DFT results

We ran DFT-r2SCAN on NbTiMo₂ in F-43m and found that its volume is 16.2 Å³ per atom.

We ran r2SCAN+D3(BJ) on ordered Hf₀.₅Zr₀.₅SeS₀.₂₅Te₀.₇₅ in Pm and found that its volume is 27.5 Å³ per atom.

We ran DFT (LDA) on ordered Ge₀.₂₅Si₀.₇₅ in P2/m and found that its volume is 20.1 Å³ per atom.

We ran PET-OMAD-S+D3(BJ) (machine-learned potential) on GaSbSe in Pm and found that its volume is 26.7 Å³ per atom.

We ran GFN1-xTB (tight binding) on ordered Al₀.₆Ga₀.₄P₀.₂As₀.₈ in Imm2 (under 0.5 GPa) and found that its volume is 22.2 Å³ per atom.

When LaCuSe₂ in Pmma is calculated with MACE-MPA-0 (machine-learned potential), the volume is 27.9 Å³ per atom. In experiments on LaCuSe2 (P21/c), the volume is 23.06 Å³/atom (diffraction).

When CaMg₂P₂O₈ in P-3 is calculated with DFT-PBEsol, the volume is 13.4 Å³ per atom.

When YCd₂PO₆ in R-3 is calculated with SevenNet-l3i5+D3(BJ) (machine-learned potential), the volume is 11.5 Å³ per atom.